{"compound": "L10 CoPt", "space_group": "P4/mmm", "method": "DFT-PBEsol", "net spin moment [μ_B/atom]": 1.11, "expt.": "net moment 1.2 μB/atom"}
{"compound": "SrFeO2", "space_group": "P4/mmm", "system": "+2.4% biaxial strain in the (001) plane", "method": "DFT-PBE", "net spin moment [μ_B/atom]": 0.79}
{"compound": "Fe₂K₅MnO₆", "space_group": "I4̄2d", "method": "PBE+U", "net spin moment [μ_B/atom]": 0.86}
{"compound": "beta-BMn", "method": "PW91", "net spin moment [μ_B/atom]": 0.92, "expt.": "saturation moment per atom 0.96 μB (extrapolated to 0 K)"}
{"compound": "Heusler MnCo2Si", "space_group": "Fm-3m", "system": "at 2.5 GPa", "method": "DFT-PBE", "net spin moment [μ_B/atom]": 1.25, "expt.": "MnCo2Si (full-Heusler, Fm-3m) at ambient pressure: saturation moment per atom 1.27 μB (bulk)"}
{"compound": "NiAs-type FeTe", "method": "rev-vdW-DF2", "net spin moment [μ_B/atom]": 0.82}
{"compound": "Cl₄CrFe", "space_group": "Cm", "system": "+2.4% (001) biaxial strain, out-of-plane dimension fixed", "method": "DFT (LDA)", "net spin moment [μ_B/atom]": 1.31}
{"compound": "magnetite (Fe₃O₄)", "system": "-1% uniaxial strain parallel to [001]", "method": "DFT (LDA)", "net spin moment [μ_B/atom]": 0.57, "expt.": "unstrained Fe3O4 (inverse spinel, Fd-3m): saturation moment per atom 0.583 μB"}
{"compound": "Co₄Fe₇Mn₃", "space_group": "P4/mmm", "method": "DFT-PBEsol", "net spin moment [μ_B/atom]": 2.04}
{"compound": "CrTe2", "system": "sheet, +2% uniaxial strain in its plane, at right angles to a shortest lattice vector", "method": "DFT-PBE", "net spin moment [μ_B/atom]": 0.80}
{"compound": "AlGa₃V₅", "space_group": "P6₃/mcm", "method": "DFT-PBE", "net spin moment [μ_B/atom]": 0.00}
{"compound": "BaLaMn₂O₆", "space_group": "P4/mmm", "system": "FM", "method": "DFT (LDA)", "net spin moment [μ_B/atom]": 0.70, "expt.": "BaLaMn2O6 (A-site ordered perovskite, tetragonal, P4/mmm): saturation moment per atom 0.6 μB (in 5 T field, magnetization)"}
{"compound": "Sr4RuCrO8", "space_group": "Cmmm", "method": "DFT (r2SCAN)", "net spin moment [μ_B/atom]": 0.00}
{"compound": "SeV", "space_group": "P6₃/mmc", "method": "DFT-PBE", "remark": "not the ground state", "net spin moment [μ_B/atom]": 1.12}
{"compound": "CoPd", "space_group": "R3̄m", "system": "P = 3 GPa", "method": "DFT-PBEsol", "net spin moment [μ_B/atom]": 1.08, "expt.": "CoPd (phase not stated) at ambient pressure: saturation moment per atom 1.16 μB"}
{"compound": "CrN₂Ti", "space_group": "P3̄m1", "system": "+1% (0001) biaxial strain", "method": "DFT-PBE", "net spin moment [μ_B/atom]": 0.60}
{"compound": "Cr₂F₂GeO₄", "space_group": "Pnma", "system": "using the V₂GeO₄F₂ cell parameters", "method": "DFT-PBEsol", "net spin moment [μ_B/atom]": 0.67}
{"compound": "Ba₄CrO₁₂Pb₃", "space_group": "P2/m", "method": "PBE+U", "net spin moment [μ_B/atom]": 0.10}
{"compound": "CoMnNi₃Pd₃", "space_group": "P4̄m2", "method": "DFT (LDA)", "remark": "not the ground state", "net spin moment [μ_B/atom]": 0.03}
{"compound": "Cd₂Co₉Gd", "space_group": "R3̄m", "method": "PBE+U", "net spin moment [μ_B/atom]": 0.52}
{"compound": "Co₂Mo", "space_group": "Fd3̄m", "system": "+1.5% uniaxial strain parallel to [001]", "method": "DFT-PBEsol", "net spin moment [μ_B/atom]": 0.45}
{"compound": "AlMn₂Zn", "space_group": "P4/mmm", "method": "DFT-PBEsol", "net spin moment [μ_B/atom]": 1.25}
{"compound": "Co₅Ge₆HfNi", "space_group": "Cmm2", "system": "P = 5 GPa", "method": "vdW-DF-cx", "net spin moment [μ_B/atom]": 0.00}
{"compound": "CoNiRu", "space_group": "P2₁/m", "system": "+0.5% (100) biaxial strain", "method": "vdW-DF2", "net spin moment [μ_B/atom]": 0.51}
{"compound": "AgAs₂MnSr", "space_group": "I4̄m2", "method": "DFT-PBEsol", "net spin moment [μ_B/atom]": 0.79}
{"compound": "BaCrSb₂", "space_group": "I4/mmm", "method": "DFT-PBEsol", "remark": "not the ground state", "net spin moment [μ_B/atom]": 0.99}
{"compound": "Al₂La₃O₉Ru", "space_group": "Cmmm", "method": "hybrid DFT (HSE06)", "net spin moment [μ_B/atom]": 0.04}
{"compound": "O₆Pb₂TaTi", "space_group": "P4/mmm", "system": "-0.5% uniaxial strain parallel to [100]", "method": "TPSS", "remark": "doubtful", "net spin moment [μ_B/atom]": 0.07}
{"compound": "rhombohedral Co₁₇Th₂", "method": "DFT (r2SCAN)", "net spin moment [μ_B/atom]": 1.35, "expt.": "saturation moment per atom 1.27 μB (Th2Zn17 type, 0 K)"}
{"compound": "Cr₃MgO₇", "space_group": "R3̄", "method": "DFT (r2SCAN)", "net spin moment [μ_B/atom]": 0.55}
{"compound": "CCrNTi", "space_group": "Cm", "system": "+3.6% uniaxial strain parallel to [010]", "method": "revPBE", "net spin moment [μ_B/atom]": 0.00}
{"compound": "LiNbO3-type MnO₃Ti", "method": "mBJ", "net spin moment [μ_B/atom]": 0.00}